{"formula": "Bi2MgO6", "sg": "#136", "case": "under uniaxial strain of +3% in the [001] direction", "xc": "PET-OMat-S+D3(BJ) (machine-learned potential)", "volume per atom [Å³/atom]": 13}
{"formula": "AgCsC2", "sg": "#123", "xc": "LDA", "volume per atom [Å³/atom]": 28}
{"formula": "Mo5W2Ta", "sg": "#139", "xc": "HSE06", "volume per atom [Å³/atom]": 16}
{"formula": "Pt2KSe3", "sg": "#166", "xc": "PBEsol", "volume per atom [Å³/atom]": 25}
{"formula": "Al2InSe3", "sg": "#12", "xc": "HSE06+D3(BJ)", "volume per atom [Å³/atom]": 25}
{"formula": "Ag2Pt3Pd3", "sg": "#10", "xc": "HSEsol", "volume per atom [Å³/atom]": 15}
{"formula": "MgGa2GeO6", "sg": "R3", "xc": "MACE-MPA-0 (machine-learned potential)", "volume per atom [Å³/atom]": 10}
{"formula": "PbSrSe2", "sg": "#123", "xc": "vdW-DF-C09", "volume per atom [Å³/atom]": 29}
{"formula": "Hg3As2Br2", "sg": "#2", "xc": "rVV10", "volume per atom [Å³/atom]": 31}
{"formula": "SiO2", "sg": "#20", "xc": "BKS (force field)", "volume per atom [Å³/atom]": 15, "measured": "volume = 15.08 Å³/atom (diffraction)"}
{"formula": "Pd2CoAuAs2", "sg": "#115", "xc": "HSE06", "remark": "doubtful", "volume per atom [Å³/atom]": 16}
{"formula": "MgB", "sg": "#166", "xc": "PBEsol", "volume per atom [Å³/atom]": 13}
{"formula": "In2Cu3Ni", "sg": "#164", "case": "+1.2% (10-10) biaxial strain", "xc": "PBEsol", "volume per atom [Å³/atom]": 14}
{"formula": "Al2InNAs2", "sg": "#156", "case": "-3% (0001) biaxial strain", "xc": "SCAN0", "volume per atom [Å³/atom]": 19}
{"formula": "Mg2CuInS4", "sg": "I-42m", "xc": "PBEsol", "volume per atom [Å³/atom]": 22}
{"formula": "AgAu", "sg": "#59", "xc": "LDA", "volume per atom [Å³/atom]": 16}
{"formula": "ordered ZnSe0.5Te0.5", "sg": "#156", "case": "at a pressure of 1 GPa", "xc": "PET-MAD-S 1.6+D3(BJ) (machine-learned potential)", "volume per atom [Å³/atom]": 25}
{"formula": "AlCl3", "sg": "#148", "xc": "r2SCAN+rVV10", "volume per atom [Å³/atom]": 22, "measured": "AlCl3 (C2/m): volume = 22.09 Å³/atom (diffraction)"}
{"formula": "CaZnOS", "sg": "P63mc", "xc": "HSE06", "volume per atom [Å³/atom]": 17}
{"formula": "BaCu2", "sg": "Fd-3m", "xc": "r2SCAN+rVV10", "volume per atom [Å³/atom]": 21}
{"formula": "Rh2BaSb", "sg": "#166", "xc": "HSE06", "volume per atom [Å³/atom]": 24}
{"formula": "FeReB2", "sg": "#38", "xc": "HSE06", "remark": "doubtful", "volume per atom [Å³/atom]": 9}
{"formula": "CaMg2Au2", "sg": "I4/mmm", "xc": "MS0", "volume per atom [Å³/atom]": 22}
{"formula": "SnMo3S7Te", "sg": "#156", "xc": "r2SCAN+D3(BJ)", "volume per atom [Å³/atom]": 20}
{"formula": "Zr2NbMo5", "sg": "C2/m", "xc": "MACE-MPA-0 (machine-learned potential)", "volume per atom [Å³/atom]": 17}
{"formula": "Pd2B", "sg": "#58", "xc": "HSEsol", "volume per atom [Å³/atom]": 12, "measured": "volume = 12.47 Å³/atom (diffraction)"}
{"formula": "La2PdCuGe2", "sg": "P-6m2", "case": "at 6 GPa", "xc": "optPBE-vdW", "volume per atom [Å³/atom]": 22}
{"formula": "Fe3Mn2", "sg": "#12", "xc": "MACE-MPA-0 (machine-learned potential)", "volume per atom [Å³/atom]": 11}
{"formula": "PdMn2V3", "sg": "#123", "xc": "PBEsol", "volume per atom [Å³/atom]": 12}
{"formula": "W2Ta", "sg": "#227", "xc": "TPSS", "volume per atom [Å³/atom]": 17}
{"formula": "Ga2Al2P3Sb", "sg": "Cmm2", "xc": "HISS", "volume per atom [Å³/atom]": 22}
{"formula": "SiGeN2O", "sg": "#1", "case": "+0.75% (001) biaxial strain", "xc": "PET-OMat-S (machine-learned potential)", "volume per atom [Å³/atom]": 13}